As measured, unstrained Sn (Fd-3m) has a volume of 34.19 Å³/atom (diffraction). According to DFT (PBEsol), α-Sn (Fd-3m) (+0.75% biaxial strain in the (001) plane) has a mean atomic volume of 35 Å^3/atom.
At the HSEsol level, a sheet of CrBr3 shows an EA of 4.3 eV.
At the DFT (PBE) level, dipotassium triselenide (Cmc2_1) ((010) biaxial strain, ε = -2%) shows an average electron effective mass of 0.54 m0.
At the DFT (r2SCAN) level, FeCoSi4 (R-3m) shows a D(E) averaged from about 0.2 eV below to about 0.2 eV above E_F of 0.558 states/eV per atom.
According to DFT (r2SCAN), Li5AsO (F-43m) has a reciprocal of the direction-averaged inverse hole effective mass of 0.323 m0.
In the lab, unstrained TaNO (C2/m) shows a volume of 13.51 Å³/atom (diffraction). According to DFT (PBEsol), TaNO (C2/m) ((001) biaxial strain, ε = +1.6%) has a mean atomic volume of 14 Å^3/atom.
At the rVV10 level, WMoS4 (P-6m2) shows a mean atomic volume of 19 Å^3/atom.
When InP (F-43m) is measured, the highest zone-centre phonon is 308.2 cm⁻¹ (zincblende, 4.2 K, quoted from earlier work). According to DFT (LDA), zincblende indium monophosphide (remark: without LO-TO splitting) has a highest optical phonon frequency at Γ of 303 cm⁻¹.
According to DFT (PBEsol), CdZnS2 (P6_3mc) ((10-10) biaxial strain, ε = -2%) (remark: doubtful) has a ⟨ε_∞⟩ of 6.216 and an orientationally averaged refractive index in the long-wavelength limit of 2.493.
At the LDA+SOC level, Al4PAs3 (Amm2) shows a calculated minimum direct band gap of 1.218 eV.
At the DFT (PBE) level, Li2GeTeO6 (R3) (keeping the Li2ZrTeO6 lattice) (remark: doubtful) shows a reciprocal of the direction-averaged inverse hole effective mass of 2.933 m0.
At the DFT (PBEsol) level, Ti3Sn (Pm-3m) (uniaxial strain ε = -1.5% along [001]) shows a D(E) averaged from about 0.2 eV below to about 0.2 eV above E_F of 1.366 states/eV per atom, an average band velocity magnitude at E_F of 1.916 10⁵ m/s, a strain energy per atom of 0.242 meV atom⁻¹ and a uniaxial tensile stress (negative in compression) of -0.229 GPa.